Computed values

zincblende InP (F-43m, cubic); LAK; compression modulus: 67 GPa [lab value: bulk modulus = 71 GPa (cubic)]
monoclinic Tl2Te3 (Cc, monoclinic); revTPSS; volume per atom: 34.3 Å³ per atom [lab value: volume = 32.91 Å³/atom (diffraction)]
orthorhombic NaIn(TeO3)2 (Pbca, orthorhombic); HSE06; lattice constant a: 8.347 Å; b: 13.669 Å; c-axis lattice parameter: 10.664 Å [lab value: a = 8.265, b = 13.568, c = 10.673 Å (298 K, diffraction, on the paper's own axes)]
scheelite-type CaMoO4 (I41/a), on the r2SCAN structure; G₀W₀@r²SCAN; computed smallest direct band-gap energy Eg,dir: 5.68 eV [lab value: band gap = 3.87 eV (powder, optical band gap)]
cubic NaBrO3 (P2_13, cubic); revTPSS; G_iso: 15.9 GPa; polycrystalline Young's modulus E: 39.2 GPa; ν (polycrystalline): 0.232; elastic modulus C11: 48.6 GPa; elastic modulus C12: 12.2 GPa; elastic modulus C13: 12.2 GPa [lab value: shear modulus = 16.69 GPa (cubic, single crystal, 300 K, Hill average of single-crystal constants, adiabatic, ultrasonic pulse), Poisson's ratio = 0.263 (cubic, single crystal, 300 K, Hill average of single-crystal constants, adiabatic, ultrasonic pulse), C11 = 55.7 GPa (single crystal, 298 K, ultrasonic), C12 = 19.1 GPa (cubic, single crystal, 298 K)]
rock-salt CsF (Fm-3m), on the r2SCAN structure; DD-r²SCANH with spin-orbit coupling; computed smallest direct band-gap energy Eg,dir: 10.33 eV
CdCl2 (R-3m); r²SCAN+rVV10, harmonic; highest Γ-point phonon frequency including LO-TO splitting: 238 1/cm
fluorite CeO2; vdW-DF2; compression modulus: 154 GPa [lab value: bulk modulus = 230 GPa (cerianite, powder, isothermal, K' assumed 4, diamond anvil cell XRD)]
scheelite LiGdF4; r²SCAN0; G_iso: 33.6 GPa; polycrystalline Young's modulus E: 89.4 GPa; ν (polycrystalline): 0.329; elastic modulus C11: 121 GPa; elastic modulus C12: 59.0 GPa; elastic modulus C13: 67.1 GPa
Pb7Bi4Se13 (C2/m); B3LYP (remark: it relaxed far from the starting structure); heat of formation: -0.53 eV per atom
corundum-type Ti2O3; PBE+D3; magnetic moment per atom: 0.00 μB per atom
alpha-V2O5 (Pmmn, orthorhombic); HSE06; volume per atom: 13.8 Å³ per atom [lab value: volume = 12.80 Å³/atom (292 K, diffraction)]
cubic SrCl2; r²SCAN+D3; low-frequency dielectric constant: 7.0 [lab value: static permittivity = 9.19 (298 K)]
Bi4Si3O12 (I-43d); LAK; lattice constant a: 10.406 Å [lab value: a = 10.3 Å (diffraction)]
tetragonal BaMn2P2 (I4/mmm, tetragonal); vdW-DF-cx; elastic modulus C33: 125 GPa; elastic modulus C44: 58.5 GPa; elastic modulus C66: 86.8 GPa
rutile SnO2 (P4_2/mnm, tetragonal); PBE; G_iso: 84.5 GPa; polycrystalline Young's modulus E: 218 GPa; ν (polycrystalline): 0.289; elastic modulus C11: 210 GPa; elastic modulus C12: 140 GPa; elastic modulus C13: 128 GPa [lab value: shear modulus = 101.7 GPa, Young's modulus = 230 GPa (typical, dense ceramic), Poisson's ratio = 0.29 (single crystal, Voigt-Reuss-Hill average of ultrasonic elastic constants), C11 = 261.7 GPa (single crystal), C12 = 177.2 GPa (single crystal), C13 = 155.5 GPa (single crystal)]